K2ZrWO6 [Fm-3m]
functional: DFT-LDA
ΔEf: -2.92 eV atom⁻¹

AgRhS2 [R-3m]
functional: DFT (PBEsol)
ΔEf: -0.39 eV atom⁻¹

Sc2In3N5 [Imm2]
functional: DFT (r2SCAN)
ΔEf: -0.79 eV atom⁻¹

TiIrGe [P63/mmc]
functional: hybrid DFT (HSE06)
remark: doubtful: it includes the strain energy of another functional's geometry
ΔEf: -0.80 eV atom⁻¹

α-WB [I41/amd]
functional: DFT-LDA
remark: doubtful: it includes the strain energy of another functional's geometry
ΔEf: -0.41 eV atom⁻¹
experiment: formation enthalpy -66.1 kJ/mol (tetragonal, 298 K)

iridium diboride [Pmmn]
functional: DFT-LDA
ΔEf: -0.11 eV atom⁻¹

NbRhNi2 [P4/mmm]
functional: DFT (r2SCAN)
ΔEf: -0.37 eV atom⁻¹

stannite Cu2ZnSiTe4 [I-42m]
functional: SCAN+rVV10
ΔEf: -0.16 eV atom⁻¹

potassium azide [R-3m]
functional: DFT-LDA
ΔEf: -0.37 eV atom⁻¹
experiment: KN3 (I4/mcm): formation enthalpy 1.381 kJ/mol (thermochemical measurement)

Ga5P2Sb3 [Imm2]
functional: PBEsol+D3(BJ)
remark: doubtful: it includes the strain energy of another functional's geometry
ΔEf: -0.14 eV atom⁻¹

MgAl2SeS3 [Cm]
functional: DFT (r2SCAN)
ΔEf: -1.33 eV atom⁻¹

AgCuHgSnS4 [I-4]
functional: DFT (r2SCAN)
ΔEf: -0.37 eV atom⁻¹

VWCu2 [Cmmm]
functional: optB86b-vdW
ΔEf: 0.25 eV atom⁻¹

Hf2MoPt [Fm-3m]
functional: DFT (PBEsol)
ΔEf: -0.64 eV atom⁻¹

InAl3P3As [P3m1]
functional: hybrid DFT (HSE06)
remark: doubtful: it includes the strain energy of another functional's geometry
ΔEf: -0.58 eV atom⁻¹

Cs2NaAlBr3F3 [Fmm2]
functional: vdW-DF-cx
remark: doubtful: it includes the strain energy of another functional's geometry
ΔEf: -2.46 eV atom⁻¹

Ge4S7O [P1]
functional: MS1
remark: doubtful: it includes the strain energy of another functional's geometry
ΔEf: -0.44 eV atom⁻¹

Sn5SSe3Te [R3m]
functional: hybrid DFT (HSE06)
ΔEf: -0.36 eV atom⁻¹

tetragonal barium tungsten oxide
functional: DFT (r2SCAN)
ΔEf: -2.88 eV atom⁻¹
experiment: formation enthalpy -402 kcal/mol (298 K)

NaSr2NSe [P4/mmm]
functional: DFT-LDA
ΔEf: -1.29 eV atom⁻¹

Pt2PdAl [Fmmm]
functional: BLYP
remark: doubtful: it includes the strain energy of another functional's geometry
ΔEf: -0.64 eV atom⁻¹

V5Ge [Cmmm]
functional: AM05
ΔEf: -0.21 eV atom⁻¹

CeAu2Cd [Fm-3m]
functional: DFT-LDA
remark: doubtful: it includes the strain energy of another functional's geometry
ΔEf: -0.51 eV atom⁻¹

MoV2N [P4/nmm]
functional: hybrid DFT (HSE06)
ΔEf: -0.40 eV atom⁻¹

KLu2NbO6 [R3]
functional: DFT (PBEsol)
ΔEf: -3.02 eV atom⁻¹

ScInAu2O6 [P2/m]
functional: DFT (PBEsol)
ΔEf: -1.35 eV atom⁻¹

TaNb4N5 [Amm2]
functional: DFT (r2SCAN)
ΔEf: -1.34 eV atom⁻¹

Tl2SCl6 [Fm-3m]
functional: DFT (r2SCAN)
ΔEf: -0.69 eV atom⁻¹

GaScInN3 [P2/m]
functional: AM05
remark: doubtful: it includes the strain energy of another functional's geometry
ΔEf: -0.71 eV atom⁻¹

Mo3Rh2Co [P-6m2]
functional: hybrid DFT (HSE06)
remark: doubtful
ΔEf: 0.10 eV atom⁻¹

SrMg5 [P6/mmm]
functional: hybrid DFT (HSE06)
remark: doubtful: it includes the strain energy of another functional's geometry
ΔEf: 0.01 eV atom⁻¹

Cd4PbS5 [R3m]
functional: PET-OMat-S (machine-learned potential)
ΔEf: -0.58 eV atom⁻¹